formula	symmetry	case	measured	theory	remark	net magnetic moment μ [μB/atom]
tetragonal CrPt5P (chromium platinum phosphide)	P4/mmm	↑↑↓	-	AM05	-	0.15
tetragonal Dy-Cu-Ga compound Dy2CuGa	P4/mmm	[001] axis strained uniaxially by -2.25%	-	DFT (PBEsol)	not the ground state	2.34
hexagonal CrRhAs (chromium rhodium arsenide)	P-62m	FM configuration	-	DFT (PBEsol)	-	1.14
Pt5Ni4Co	P4/mmm	+5.4% shear strain between [110] and [001]	-	MGGAC	-	0.74
cubic Zr-Ru-Mn-Al compound ZrRuMnAl	F-43m	[001] axis strained uniaxially by -1.6%	-	DFT (LDA)	-	0.47
trigonal Mn-Pt-Zn compound Mn2Pt3Zn	P-3m1	fixed Mn2Co3Zn cell	-	DFT (r2SCAN)	-	1.46
tetragonal Sc-Zr-Co compound Sc2ZrCo3	P4/mmm	-	-	vdW-DF-cx	doubtful	0.09
tetragonal Mn-Fe-Al compound MnFe5Al4	P4/mmm	-	-	HISS	doubtful: it relaxed to a cell whose proportions differ from the given one's by over 8%	1.80
Fe2Li6CuAg	Cm	-	-	DFT (LDA)	-	0.49
trigonal LaIrBiO6 (lanthanum iridium bismuth oxide)	P-31c	fixed LaIrSbO6 cell	-	MS-B86bl	-	0.11
hexagonal ZrMnGe (zirconium manganese germanide)	P-62m	FM configuration	-	DFT (LDA)	doubtful: it relaxed to a cell whose proportions differ from the given one's by over 8%	0.00
trigonal Co-Mn compound CoMn	P3m1	+2.4% isotropic strain within the (10-10) plane	-	TPSS	-	0.84
trigonal RbMgCrCl6 (rubidium magnesium chromium chloride)	P312	-	-	HLE16	-	0.33
orthorhombic Ni-Pt compound NiPt	Amm2	-	Ni0.5Pt0.5 (alloy, Fm-3m): saturation moment per atom = 0.22 μB (average moment per atom)	DFT (r2SCAN)	-	0.61
orthorhombic NbVO4 (niobium vanadium oxide)	Pmc2_1	-	-	hybrid DFT (HSE06)	-	0.33
cubic Ti3PbO (titanium lead oxide)	Pm-3m	fixed Ti3SnO cell	-	AM05	-	0.37
Mn2Fe2Pd3	Imm2	-	-	hybrid DFT (HSE06)	-	2.04
tetragonal PuAsTe	P4/nmm	-	-	DFT (PBEsol)	-	1.58
cubic V-Mn-Fe-Ga compound VMnFeGa	F-43m	-	VMnFeGa (alloy, disordered L2_1-type Heusler, Fe/Mn mixed 50:50, Fm-3m): saturation moment per atom = 0.23 μB (5 K, isothermal magnetization)	DFT (r2SCAN)	doubtful	1.09
monoclinic LiVBr4 (lithium vanadium bromide)	P2/m	120° spin-spiral state	-	hybrid DFT (HSE06)	-	0.00
Fe6SiGe	P4/mmm	spins ferromagnetic	-	DFT (PBEsol)	-	1.25
tetragonal Ba-Mn-Pb compound BaMn2Pb2	I4/mmm	-	-	HSEsol	-	0.00
hexagonal Co-Ni compound CoNi5	P-62m	-1% isotropic strain within the (0001) plane	-	DFT (PBEsol)	-	0.81
monoclinic FeNb2Se6 (iron niobium selenide)	C2/m	-	-	hybrid DFT (HSE06)	-	0.29